DFT results

PtNi3Ge4 (space group Pm)
functional: PBE
lattice parameter a: 5.466 Å
unit cell dimension b: 3.561 Å
lattice parameter c: 5.970 Å
calculated density: 9.455 g/cm3
nearest-neighbor distance averaged over all atoms: 2.393 Å
cell angle beta (conventional cell): 90.15 degrees

Ag3In3SnSb (space group Pm)
functional: r²SCAN
lattice parameter a: 5.666 Å
unit cell dimension b: 4.545 Å
lattice parameter c: 7.439 Å
calculated density: 7.877 g/cm3
nearest-neighbor distance averaged over all atoms: 2.831 Å
cell angle beta (conventional cell): 90.74 degrees

InGa2P2As (space group Imm2)
functional: PBEsol
lattice parameter a: 3.980 Å
unit cell dimension b: 3.996 Å
lattice parameter c: 17.05 Å
calculated density: 4.789 g/cm3
nearest-neighbor distance averaged over all atoms: 2.416 Å
shortest Ga nearest-neighbour distance: 2.380 Å

TiNb3Ni12 (space group Pmm2)
functional: PBE
lattice parameter a: 4.212 Å
unit cell dimension b: 10.23 Å
lattice parameter c: 4.543 Å

LaScO3 (space group I4/mcm)
functional: PBE
lattice parameter a: 5.736 Å
lattice parameter c: 8.173 Å
calculated density: 5.728 g/cm3
nearest-neighbor distance averaged over all atoms: 2.162 Å
closest interatomic contact involving scandium: 2.043 Å
expt.: LaScO3 (perovskite, Pnma): density 5.786 g/cm³ (from unit-cell volume)

Ga3N2As (space group P3m1), ε_biax = +0.5% in the (0001) plane
functional: r²SCAN
lattice parameter a: 3.456 Å
lattice parameter c: 8.632 Å
calculated density: 5.804 g/cm3
nearest-neighbor distance averaged over all atoms: 2.031 Å
shortest N nearest-neighbour distance: 1.946 Å
first-shell N bond distance (max.): 2.073 Å

Na4Mn2O5 (space group Fddd)
functional: PBE+U
lattice parameter a: 5.825 Å
unit cell dimension b: 9.568 Å
lattice parameter c: 19.89 Å
expt.: a = 5.721, b = 9.425, c = 19.67 Å (diffraction, on the paper's own axes)

PdZnPb8 (space group C222), +1.6% biaxial strain in the (010) plane
functional: PBEsol
lattice parameter a: 6.806 Å
unit cell dimension b: 11.93 Å
lattice parameter c: 6.826 Å
calculated density: 10.96 g/cm3
nearest-neighbor distance averaged over all atoms: 2.895 Å
shortest Pb nearest-neighbour distance: 2.864 Å

ordered Hg0.75Zn0.25Te (space group P-4m2), ε_biax = +1.2% in the (001) plane
functional: LDA
lattice parameter a: 4.531 Å
lattice parameter c: 12.52 Å
calculated density: 7.606 g/cm3
nearest-neighbor distance averaged over all atoms: 2.736 Å
shortest Zn nearest-neighbour distance: 2.646 Å
first-shell Zn bond distance (max.): 2.646 Å

Y2SSe2 (space group P-6m2), +1% biaxial strain in the (0001) plane
functional: PBEsol
lattice parameter a: 4.368 Å
lattice parameter c: 8.922 Å
calculated density: 4.143 g/cm3
nearest-neighbor distance averaged over all atoms: 2.751 Å
shortest Y nearest-neighbour distance: 2.522 Å
first-shell Y bond distance (max.): 2.985 Å

aluminium tantalate (AlTaO4) (space group Cmc21)
functional: r²SCAN
lattice parameter a: 3.601 Å
unit cell dimension b: 16.00 Å
lattice parameter c: 4.941 Å
calculated density: 6.345 g/cm3
nearest-neighbor distance averaged over all atoms: 1.833 Å
expt.: AlTaO4 (alumotantite, Pbcn): density 7.47 g/cm³

hexagonal silver(I) oxide (space group P-3m1), ε_biax = +3% in the (0001) plane
functional: r²SCAN
lattice parameter a: 3.273 Å
lattice parameter c: 4.701 Å
calculated density: 8.822 g/cm3
nearest-neighbor distance averaged over all atoms: 2.323 Å
shortest Ag nearest-neighbour distance: 2.323 Å
first-shell Ag bond distance (max.): 2.323 Å
expt.: Ag2O (CdI2 type, P-3m1): a = 3.072, c = 4.941 Å (phase obtained at high temperature and pressure); unstrained Ag2O (Pn-3m): density 7200 kg/m³